First-principles data

1. Rb3Ca2VMo2O12 [Cc, No. 9]: r2SCAN calculated energy band gap 3.60 eV
2. CuSbI [R-3m, No. 166]: r²SCAN+rVV10 calculated energy band gap 1.15 eV
3. InGeSiP [Pmn2_1, No. 31]: DD-RSH-CAM with spin-orbit coupling calculated energy band gap 1.28 eV
4. palladium sulfide (PdS2) [P2_1/c, No. 14]: HSE06 calculated energy band gap 1.10 eV [measured: PdS2 (Pbca): band gap = 0.7 eV]
5. MgZn4InAlO8 [Pm, No. 6]: HSE06 calculated energy band gap 2.87 eV
6. vanadium osmium carbide (V2Os7C) [P-3m1, No. 164]: HSE06 calculated energy band gap 0.00 eV
7. tin niobium selenide (Sn2NbSe2) [P6_3/mmc, No. 194]: rev-vdW-DF2 calculated energy band gap 0.00 eV
8. sodium iron aluminum hydride (NaFeAlH6) [P312, No. 149]: HSE06 calculated energy band gap 3.50 eV
9. TiP2O6S [Fdd2, No. 43]: HSE06 calculated energy band gap 3.38 eV
10. O3-type NaCoO2: r²SCAN+U calculated energy band gap 2.76 eV
11. MoO3 [P63/m], start: r²SCAN: GW (G0W0@r²SCAN) calculated energy band gap 5.03 eV [measured: MoO3 (α, Pnma): band gap = 3.1 eV]
12. Y3ONS2 [C2/m]: HSE06 calculated energy band gap 3.26 eV
13. titanium nickel phosphide (Ti3Ni20P6) [R3m, No. 160]: r2SCAN calculated energy band gap 0.00 eV
14. rubidium copper oxide (RbCu3O2) [P-3m1, No. 164]: HSE06 calculated energy band gap 2.75 eV
15. TaAs2S2 [R-3m]: r²SCAN+rVV10 calculated energy band gap 0.00 eV
16. SiB4CP4 [R3m, No. 160]: HSE06 calculated energy band gap 1.52 eV
17. intermetallic Cs6CdTl6Pb6 [R-3, No. 148]: HSE06 calculated energy band gap 0.76 eV
18. RaPb2 [P-3m1]: r2SCAN calculated energy band gap 0.00 eV
19. TiN2O2F6 [P-3m1, No. 164]: HSE06 calculated energy band gap 4.62 eV
20. Li2Ta2OSF8 [P4/n]: r²SCANh calculated energy band gap 4.48 eV
21. Sr16Al8Ta3Nb5O48 [P4/mmm]: HSE06 calculated energy band gap 4.62 eV
22. PbLaSn2SiP3S12 [P1, No. 1]: HSE06 calculated energy band gap 2.69 eV
23. manganese scandium sulfide (MnSc2S4) [Fd-3m, No. 227]: HSE06 calculated energy band gap 2.36 eV
24. Cs2ZnTiO4 [P21]: DD-RSH-CAM with spin-orbit coupling calculated energy band gap 7.39 eV